Calculated properties

HSE06@PBE predicts that magnesium dioxide (MgO2) (Pa-3) has a calculated band-gap energy of 6.21 eV. In the lab, MgO2 (Pa-3) shows an optical gap of 4.41 eV (nanostructure, UV-Vis absorption).
PBE0 predicts that Sr2TiSnO6 (Fm-3m) (+1% biaxial strain in the (110) plane) (remark: doubtful: the k-points may have missed a band edge, or a crossing of bands) has a calculated band-gap energy of 5.35 eV.
HSE06@PBE gives an atomically thin sheet of gallium monotelluride (GaTe) a calculated band-gap energy of 2.02 eV.
DFT-LDA gives GeBiSbTe4 (P2) (-2.4% biaxial strain in the (001) plane) a calculated band-gap energy of 0.00 eV. Measurements on unstrained GeBiSbTe4 (trigonal, R-3m) find a band gap of 0.2 eV.
DFT (PBEsol) gives Ca3SbPO8 (R3m) (on the lattice of Ca3AsPO8) a calculated band-gap energy of 3.36 eV.
DFT (PBEsol) predicts that V2WTi2C5 (R-3m) has a calculated band-gap energy of 0.00 eV.
HSE06@PBE gives BiSb3Se2Te4 (Cm) (+2.25% uniaxial strain along [010], other dimensions held) (remark: doubtful: the step to a band edge, which was taken from another method's bands, may not hold here) a calculated band-gap energy of 0.00 eV.
LAK gives LaPbAlNbO6 (F-43m) a calculated band-gap energy of 0.00 eV.
DFT (PBE) gives Mn3Ni3SbP2 (P-6) (+2.4% biaxial strain in the (0001) plane) a calculated band-gap energy of 0.00 eV.
PBEsol0 predicts that calcium diiodide (CaI2) (Pnnm) has a calculated band-gap energy of 5.19 eV. As measured, CaI2 (P-3m1) has a band gap of 6.0 eV.
HSE06 hybrid DFT gives BaMnSbBi (I4/mmm) (remark: doubtful: the step to a band edge, which was taken from another method's bands, may not hold here) a calculated band-gap energy of 0.54 eV.
GW (G₀W₀@PBE) gives S (P3221) a calculated band-gap energy of 3.36 eV. When S (native sulfur, Fddd) is measured, the band gap is 2.6 eV (approximate).
rSCAN gives SrAl2Se4 (Cccm) (on the lattice of SrGa2Se4) a calculated band-gap energy of 3.60 eV.
DFT (PBE) gives SiGe7 (Cm) (-2% biaxial strain in the (010) plane) a calculated band-gap energy of 0.00 eV.
DFT (PBE) gives double perovskite strontium magnesium tungstate (I4/m) a calculated band-gap energy of 3.09 eV. When Sr2MgWO6 (I4/m) is measured, the optical gap is 3.6 eV (onset of absorption, approximate).
B3LYP gives SnOS (P2_13) (+2% uniaxial strain along [110]) a calculated band-gap energy of 0.97 eV.